First-principles data

| crystal | space group | case | method | remark | result | observed |
|---|---|---|---|---|---|---|
| PdAuSn8 intermetallic | C222, orthorhombic | - | DFT-PBE | - | formation energy per atom -0.15 eV atom⁻¹ | - |
| RuPdZnPb intermetallic | P4mm, tetragonal | neutral Zn antisite on the Pb site (Zn_Pb), 32-atom cell, from the pure elements | PET-OMat-S (machine-learned potential) | - | energy of formation -0.88 eV | - |
| iron selenide (FeSe) | - | film, in (10-10) orientation,, about 10 Å thick, with S for the outermost Se | DFT-PBEsol | - | average nearest-neighbor distance ⟨d_NN⟩ 2.407 Å; out-of-plane distance between the outermost atoms 8.274 Å; distance from a substituted site to the nearest host atom in the film 2.392 Å | - |
| platinum indium arsenide (Pt2InAs) | Pmn2_1, orthorhombic | (100) slab, 3.7 Å film | DFT (LDA) | - | DOS near E_F (about ±0.2 eV) 0.636 states/eV per atom | - |
| FeH2O5S | C2/c, monoclinic | Cl replacing O (Cl_O) (4-fold site), 1 in 20 | DFT (LDA) | - | lattice parameter a 6.779 Å; b lattice parameter 7.868 Å; c-axis length 7.402 Å; average distance from the dopant site to its 2 nearest neighbors 1.699 Å; lattice volume change on a per-atom basis 4.424 % | - |
| As2Ga3InP2(010) surface | Cm, monoclinic | 8.0 Å film | HSE06@PBE | - | EA 3.75 eV | - |
| α-quartz O2Si | - | - | DFT-PBEsol | - | calculated E_g (direct) 5.918 eV | O2Si (P42/mnm): optical gap = 8.75 eV (single crystal, 290 K, optical absorption threshold) |
| Lu2Pd2In intermetallic | P4/mbm, tetragonal | (100) slab, 7.6 Å film | optB88-vdW | doubtful: the k-mesh, or the interpolation on it, may be too coarse | DOS near E_F (about ±0.2 eV) 0.672 states/eV per atom | - |
| gallium tantalum selenide (GaTa4Se8) | F-43m, cubic | (001) slab, 15.5 Å film | r2SCAN+rVV10 | - | WF 4.73 eV | - |
| CuCrS2 | R3m | - | DFT (LDA) | doubtful: it includes the strain energy of another functional's geometry | formation energy per atom -0.63 eV atom⁻¹ | - |
| PbSiC2 | P3m1 | (11-20) surface, 6.8 Å film | DFT-PBE | - | surface energy σ 1.00 J/m² | - |
| copper thallium selenide (Cu2TlSe2) | I4/mmm, tetragonal | (100) slab, 3.8 Å film | DFT-PBEsol | - | WF 4.90 eV | - |